First-principles data

| Formula | Space group | Case | Method | Remark | Mean electron mass [electron masses] | experimental value |
|---|---|---|---|---|---|---|
| cadmium telluride (CdTe) | - | +0.5% biaxial strain in the (001) plane | mBJ | - | 0.14 | unstrained CdTe (F-43m): electron mass 0.11 m_e (density-of-states) |
| ScInN2 | P-4m2 | - | revPBE | - | 0.28 | - |
| NaNCO | No. 160 | -1% biaxial strain in the (0001) plane | DFT-PBEsol | - | 0.65 | - |
| 3C-silicon carbide | No. 216 | +1.2% uniaxial strain along [110] | MS2 | doubtful: the result may have an error that comes from the set-up or the analysis | 0.30 | unstrained SiC (zincblende, F-43m): electron mass 0.31 m_e |
| ScAlN<sub>2</sub> | No. 123 | -1% uniaxial strain along [110] | GLLB-SC | - | 0.34 | - |
| Sc3AlN4 | I4/mmm | - | DFT-PBEsol | doubtful: the gap is so narrow that the bands may be inverted | 0.20 | - |
| rock-salt CaO | Fm-3m | -1.6% uniaxial strain along [111] | DFT-PBEsol | - | 0.54 | unstrained CaO (phase not stated): electron mass 0.5 m_e (700 K, Hall mobility) |
| InYAl<sub>2</sub>N<sub>4</sub> | No. 82 | - | mBJ | - | 0.32 | - |
| BPSe<sub>4</sub> | No. 82 | - | DFT-PBEsol | - | 0.84 | - |
| famatinite-type InGa3P4 | I-42m | on the lattice of InAl3P4 | DFT (LDA) | doubtful | 0.10 | - |
| wurtzite AlN | P63mc | - | GLLB-SC | - | 0.32 | - |
| indium(III) fluoride (InF<sub>3</sub>) | No. 167 | - | DFT-PBE | - | 0.49 | - |
| zinc-blende cadmium(II) sulfide | No. 216 | +1.2% biaxial strain in the (001) plane | GLLB-SC | - | 0.17 | unstrained CdS (phase not stated): electron mass 0.2 m_e (isotropic) |
| MgZnSSe | No. 156 | at 1.5 GPa | DFT-PBEsol | - | 0.17 | - |
| w-BN | P63mc | -1.6% biaxial strain in the (11-20) plane | GFN1-xTB (tight binding) | - | 0.88 | - |
| ScYGaN<sub>3</sub> | No. 156 | on the lattice of ScInGaN3 | DFT-PBE | - | 0.35 | - |
| KLaO2 | R-3m | - | DFT-PBEsol | - | 0.82 | - |
| CdZn<sub>2</sub>S<sub>2</sub>Te | No. 156 | - | DFT (r2SCAN) | - | 0.16 | - |
| rutile stannic oxide | No. 136 | - | DFT-PBEsol | - | 0.18 | electron mass 0.3 m_e (density-of-states) |
| antifluorite potassium telluride | - | +1% uniaxial strain along [001] | DFT-PBEsol | - | 0.29 | - |
| ScInYN<sub>3</sub> | No. 156 | - | DFT-PBEsol | - | 0.46 | - |
| cubic lithium sulphide | - | - | DFT (r2SCAN) | - | 0.40 | - |
| B1 barium sulphide | - | +1.5% biaxial strain in the (111) plane | DFT-PBE | - | 0.43 | - |
| InGaP2 | P3m1 | - | DFT-PBE | - | 0.07 | InGaP2 (alloy, F-43m): electron mass 0.092 m_e (film, optically detected cyclotron resonance) |